* CdHgSSe (space group P3m1), (11-20)-oriented surface, d_slab = 4.2 Å: DFT-LDA calculated smallest direct gap 1.727 eV
* ferroelectric LiTaO3 (space group R3c), (11-20) surface, 5.2 Å film: DFT-LDA calculated smallest direct gap 3.713 eV; vs experiment: bulk LiTaO3 (R3c): smallest direct gap 4.9 eV (298 K)
* NaBiS2 (sodium bismuth sulfide), (11-20)-oriented film, t_film ≈ 8 Å, surface ∥ parent {110}_cubic, outermost Bi → Sb: hybrid DFT (HSE06) calculated smallest direct gap 2.603 eV
* InGa2N3 (space group Cm): HSE06@PBE calculated smallest direct gap 1.568 eV
* tetragonal γ-lithium aluminate, (001)-oriented surface, d_slab = 9.4 Å: DFT (PBEsol) calculated smallest direct gap 3.805 eV
* YAl3N4 (space group P3m1), (11-20) surface, 6.5 Å film: hybrid DFT (HSE06) calculated smallest direct gap 3.184 eV
* rock-salt rubidium hydride, (110)-oriented surface, d_slab = 6.3 Å: r2SCAN+rVV10 calculated smallest direct gap 2.727 eV; vs experiment: bulk RbH (Fm-3m): optical gap 4.91 eV (at an unstated temperature, by optical transmission)
* w-aluminum nitride, (10-10)-oriented surface, d_slab = 10.8 Å: HSE06+D3(BJ) calculated smallest direct gap 3.948 eV; vs experiment: bulk AlN (wurtzite, P63mc): band gap 6.3 eV (298 K)